Simulation summary

## hexagonal MoN2Nb in P6_3/mmc, under biaxial strain of +3% in the (0001) plane
GGA-PBEsol results
theoretical band gap: 0.0 eV

## B2 AlIr in Pm-3m
LDA (VWN) results
remark: doubtful
near-Fermi-level density of states (DOS, window half-width ≈ 0.2 eV): 0.245 states/eV per atom

## CuSi3 in P-6m2
GGA-PBEsol results
enthalpy of formation: 0.3 eV atom⁻¹

## 1T-HfS2 in P-3m1
DFT-LDA results
theoretical band gap: 0.7 eV
experiment: band gap = 1.99 eV (1T, CdI2-type, 300 K, optical absorption)